First-principles data

| crystal | space group | system | method | remark | result | experiment |
|---|---|---|---|---|---|---|
| NaLiAs2F12 | R-3m | at 6 GPa | DFT-PBE | - | change in volume -13.21 % | - |
| Ba2O6SnTi | Amm2 | on the lattice of Pb2SnTiO6 | DFT-PBE | - | lowest optical phonon at the zone centre (negative if imaginary) 92.42 cm⁻¹; mean electronic relative permittivity 4.968 | - |
| HfTa3C4 | C2/m | - | DFT-PBEsol | - | density of states within about 0.2 eV of the Fermi level 0.284 states/eV per atom | - |
| C2GeSi3 | Cm | -0.8% biaxial strain in the (001) plane | DFT-PBEsol | - | density of states within about 0.4 eV of the Fermi level 0.148 states/eV per atom; mean in-plane stress, positive in tension -2.297 GPa | - |
| cubic perovskite CaNbO3 | Pm-3m | - | DFT-PBEsol | - | volume 13 Å³/atom | - |
| ZnCd2WN4 | Pc | +0.75% biaxial strain in the (001) plane | PBE0@PBE | - | theoretical band gap 3.2 eV | - |
| CdSnTe2 | P-6m2 | at 2 GPa | rev-vdW-DF2 | - | volume 35 Å³/atom | - |
| CuGaSe4Zn2 | R3m | +2% biaxial strain in the (0001) plane, other dimensions held | DFT-PBEsol | - | density of states within about 0.2 eV of the Fermi level 0.232 states/eV per atom; energy relative to the unstrained cell 7.982 meV/atom; mean in-plane stress, positive in tension 2.780 GPa | - |
| Co7Pd3 | P3m1 | -0.5% uniaxial strain along [1-100] | DFT-PBE | - | net magnetic moment 1.3 μB/atom | - |
| BaCu2O4Sr | Amm2 | - | revTPSS | doubtful: it includes the strain energy of another functional's geometry | formation energy -1.6 eV/atom | - |
| Pb2SeTe | R-3m | -1% biaxial strain in the (0001) plane | GFN1-xTB (tight binding) | - | energy relative to the unstrained cell 1.366 meV/atom; mean in-plane stress, positive in tension -0.803 GPa | - |
| AgFeLiTe2 | C2/m | at 1.5 GPa | MACE-MPA-0 (machine-learned potential) | not the ground state | volume 25 Å³/atom | - |
| MgSiO3 | R3c | +3% uniaxial strain along [0001] | DFT-PBE | - | static dielectric constant 15 | unstrained MgSiO3 (enstatite, Pbca): static permittivity = 8.23 (natural mineral) |
| K2NbO6V | Fm-3m | - | MACE-MPA-0 (machine-learned potential) | - | lowest optical phonon at the zone centre (negative if imaginary) -296.5 cm⁻¹ | - |
| hcp scandium | P6_3/mmc | at 4.5 GPa | revPBE | - | volume 23 Å³/atom | Sc (P63/mmc) at ambient pressure: volume = 24.97 Å³/atom (diffraction) |
| FeNi | Pm-3m | - | DFT (LDA) | without LO-TO splitting | highest zone-center phonon frequency 213 cm-1 | - |